orthorhombic CaNb2O6 [Pbcn, no. 60] by B3PW91 -> calculated direct band gap 5.679 eV
tetragonal Ag2InAsS4 [I-4, no. 82] by r²SCAN -> calculated direct band gap 1.504 eV
tetragonal Rb2CdGeSe4 [I-4, no. 82], +4.5% shear, axes [100] and [001] by SOGGA11 -> calculated direct band gap 2.318 eV
cubic double perovskite Sr2WCdO6 [Fm-3m] by HSE -> calculated direct band gap 4.654 eV
orthorhombic C2H6Cl5TaTe [Cmc2_1, no. 36], +3.6% shear, axes [010] and [001] by vdW-DF3-opt2 -> calculated direct band gap 1.842 eV
monoclinic BaGeAs2O8 [C2/m, no. 12] by HSE -> calculated direct band gap 5.168 eV
C5FeSe5 [C2/c], -1% biaxial strain in the (100) plane by LDA -> calculated direct band gap 1.732 eV
InNbO4 [P2/c] by DD-RSH-CAM -> calculated direct band gap 6.048 eV
cubic NaBaTiBiO6 [F-43m, no. 216], constrained to the NaSrTiBiO6 lattice by r²SCAN -> calculated direct band gap 1.436 eV
hexagonal InCuAl2O4 [P-6m2, no. 187], under uniaxial strain of -2.25% in the [11-20] direction, other dimensions fixed by GGA-PBEsol (remark: doubtful: the gap is so narrow that the bands may be crossed or inverted) -> calculated direct band gap 0.045 eV
rhombohedral PbSnO3 [R-3, no. 148], uniaxial strain ε = +1.5% along [1-100] by GGA-PBEsol -> calculated direct band gap 2.842 eV [observed: unstrained PbSnO3 (Fd-3m): band gap = 2.8 eV (powder, UV-vis diffuse reflectance)]
full-Heusler TiRu2Si, uniaxial strain ε = +0.5% along [110] by LAK -> calculated direct band gap 0.790 eV
trigonal Li2TeCl6 [P-31m, no. 162], uniaxial strain ε = +1.5% along [1-100] by HSE06+D3 -> calculated direct band gap 3.552 eV, E_strained − E_unstrained 0.528 meV atom⁻¹, σ_uniaxial (tensile > 0) 0.521 GPa
monoclinic SnF4 [C2/c, no. 15], at 4 GPa by HSE06+D3 -> calculated direct band gap 5.602 eV
Ba3SrZr2S4Te4 [Amm2] by HSE -> calculated direct band gap 0.458 eV
monoclinic SbS2 [C2/m, no. 12], starting from the C2 structure by r2SCAN+D4 -> calculated direct band gap 1.644 eV
hexagonal CuCoS2 [P6_3/mmc, no. 194] by WC -> calculated direct band gap 0.649 eV
monoclinic InGeS3 [C2/m, no. 12], at 1.5 GPa by HSE06+D3(BJ) -> calculated direct band gap 1.774 eV
trigonal KCdInCl6 [P312, no. 149] by DD-r2SCANH -> calculated direct band gap 6.934 eV
rhombohedral BaBi2Al2O7 [R32, no. 155] by optB88-vdW -> calculated direct band gap 3.497 eV
rhombohedral Al4C3, +3.6% shear, axes [1-100] and [11-20] by GGA-PBEsol -> calculated direct band gap 1.818 eV
triclinic Si10H16O5 [P1, no. 1], at 2 GPa by mTASK -> calculated direct band gap 4.854 eV
cubic Pb6SiS8 [F-43m, no. 216] by GGA-PBEsol -> calculated direct band gap 1.958 eV
monoclinic Cd2Zn2Se3Te [C2, no. 5], under biaxial strain of +1% in the (001) plane, other dimensions fixed by B1WC -> calculated direct band gap 1.490 eV
monoclinic SrCaSCl2 [P2/m, no. 10] by HSE -> calculated direct band gap 4.812 eV, harmonic mean of the directional hole effective masses 1.087 m₀
Ga5Al2Sb7 [I-4m2], +1.2% uniaxial strain along [001] by HSE -> calculated direct band gap 1.060 eV, E_strained − E_unstrained 0.908 meV atom⁻¹, σ_uniaxial (tensile > 0) 0.802 GPa
RbAuF6 [R-3], -0.5% biaxial strain in the (0001) plane by HSE -> calculated direct band gap 4.560 eV
orthorhombic In3AlSbP2As [Ima2, no. 46], biaxially strained by +2% in the (001) plane by LDA (remark: doubtful: the gap is so narrow that the bands may be crossed or inverted) -> calculated direct band gap 0.084 eV
CSe2 [Cmce] by LDA (remark: doubtful: it relaxed to a cell whose proportions differ from the given one's by over 8%) -> calculated direct band gap 1.424 eV
trigonal ZnS [P3m1, no. 156], at 4 GPa by r2SCAN0 -> calculated direct band gap 4.541 eV [observed: ZnS (β, zincblende, F-43m) at ambient pressure: band gap = 3.84 eV]
rhombohedral CuCAsS [R3m, no. 160] by HSE -> calculated direct band gap 2.470 eV
C7H16F3NO3S [P-1], at 1 GPa by HSE06+D3 -> calculated direct band gap 8.192 eV